| Crystal | Space group | System | Functional | Remark | Result | experiment |
|---|---|---|---|---|---|---|
| sodium selenite (Na2SeO3) | P321 | biaxial ε∥ = +1.5%, (0001) plane | PBEsol | - | volume 15 Å³/atom | unstrained Na2SeO3 (P21/c): volume 14.03 Å³/atom (293 K, diffraction) |
| CoTi | Pm-3m | - | LAK | - | volume 14 Å³/atom | - |
| Cs2Fe2Ta4O13 | C2/m | - | PBE+U | - | largest spin moment on one atom 3.750 μB | - |
| CuSiO3 | Imm2 | - | r²SCAN | - | net moment 0.2 μB/atom | - |
| SnHfSi2O8 | Imm2 | at 5 GPa | r²SCAN | - | mean electron mass 0.37 m_e | - |
| ScNbO4 | P21/c | - | MACE-MPA-0 (machine-learned potential) | - | bulk modulus 197 GPa | - |
| Ga2SeS | P-6m2 | -3.6% biaxial strain in the (0001) plane, other dimensions held | r2SCAN+rVV10 | - | mean distance to the nearest neighbour 2.355 Å; shortest distance from Ga to its first shell of neighbours 2.314 Å; longest distance from Ga to its first shell of neighbours 2.428 Å | - |
| MnCoB2 | I-4m2 | - | PET-OMat-S (machine-learned potential) | - | shear modulus (Hill average) 144.5 GPa; Young's modulus (Hill average) 369.9 GPa; elastic constant C11 386.3 GPa; elastic constant C12 248.9 GPa; elastic constant C13 178.9 GPa; elastic constant C33 545.1 GPa | - |
| AsAl2BN4 | Cm | - | PBE0@PBE | - | computed band gap 2.3 eV | - |
| Sc3InN4 | C2/m | ordering with C2/m symmetry, 42% of pairs unlike | PBEsol | - | energy relative to the C2/m order with 46% unlike pairs -8.017 meV/atom | - |
| Ge2BiGaTe5 | R3m | at the lattice parameters of Ge2BiSbTe5 | rev-vdW-DF2 | - | density of states within about 0.2 eV of the Fermi level 0.312 states/eV per atom | - |
| HgMg5Te6 | Cm | - | r²SCAN | - | hole mass (harmonic mean over directions) 0.395 m_e | - |
| Zn2PBr | R-3m | - | r²SCAN | - | volume 19 Å³/atom | - |
| MgHf | R-3m | - | r²SCAN | - | lattice constant a 3.054 Å; lattice constant c 16.20 Å; density 7.720 g/cm³; mean distance to the nearest neighbour 3.054 Å | - |
| C3Si | P-4m2 | biaxial ε∥ = -1%, (001) plane | HSE06 | - | computed band gap 2.1 eV | - |
| Sn2Ge5Si | R3m | - | PET-OMAD-S (machine-learned potential) | - | volume 25 Å³/atom | - |
| AgAl | Pmmn | -1.2% biaxial strain in the (010) plane | PET-MAD-S 1.6 (machine-learned potential) | - | volume 16 Å³/atom | unstrained AgAl (R-3m): volume 17.18 Å³/atom (diffraction) |
| LaAgSeTe | R3m | - | PBE+D3(BJ) | - | volume 28 Å³/atom | - |
| lithium gallium oxide (LiGaO2) | P4/mmm | +0.8% strain applied along the [001] axis | LAK | - | hole mass (harmonic mean over directions) 1.276 m_e; energy relative to the unstrained cell 0.575 meV/atom; uniaxial stress, positive in tension 4.109 GPa | - |
| NbW2MoS5Te3 | Pm | biaxial ε∥ = -3%, (001) plane | rev-vdW-DF2 | - | density of states within about 0.4 eV of the Fermi level 0.356 states/eV per atom; energy relative to the unstrained cell 22.94 meV/atom; mean in-plane stress, positive in tension -6.279 GPa | - |
| InGaP2 | P-4m2 | at the lattice parameters of InGaAs2 | PET-OMAD-S+D3(BJ) (machine-learned potential) | without LO-TO splitting | top optical phonon 299 cm-1 | unstrained InGaP2 (alloy, F-43m): highest zone-centre phonon 372 cm⁻¹ (infrared transmission) |
| ilmenite-type SnMnO3 | R-3 | P = 2.5 GPa | PBEsol | - | net moment 0.0 μB/atom | - |
| GaB5N3P3 | Amm2 | - | PBE+D3(BJ) | without LO-TO splitting | top optical phonon 1573 cm-1 | - |
| WMoS4 | Pm | biaxial ε∥ = +1.5%, (001) plane | HSE06@PBE | - | computed band gap 1.2 eV | unstrained WMoS4 (alloy, P63/mmc): band gap 1.4 eV (photoluminescence at ambient conditions) |
| Pd2SbHg | Fm-3m | - | SevenNet-l3i5 (machine-learned potential) | - | bulk modulus 112 GPa | - |
| GaIn4As5 | Cm | - | PET-OMAD-S (machine-learned potential) | - | lowest optical phonon at the zone centre (negative if imaginary) 46.06 cm⁻¹ | - |
| fluorite-type SrCl2 | Fm-3m | - | PBEsol | - | volume 28 Å³/atom | volume 28.30 Å³/atom (diffraction) |
| C15 LuFe2 | - | ferromagnetic configuration | PBEsol | - | density of states within about 0.2 eV of the Fermi level 0.923 states/eV per atom; spin polarisation near the Fermi level 14.72 %; largest spin moment on one atom 1.790 μB | LuFe2 (C15 cubic Laves, Fd-3m): ordered moment 1.7 μB (for Fe, neutron diffraction) |
| wurtzite indium(III) antimonide | P63mc | - | PBE+D3 | without LO-TO splitting | top optical phonon 174 cm-1 | InSb (F-43m): highest zone-centre phonon 184.8 cm⁻¹ |
| InGaAsSb | R3m | - | LAK | - | energy of formation -0.4 eV/atom | - |
| MgSnO2 | Imma | -1.2% strain applied along the [010] axis | LAK | doubtful | hole mass (harmonic mean over directions) 0.641 m_e | - |
| HfGe3O8 | P2/m | - | PBE | - | computed band gap 1.3 eV | - |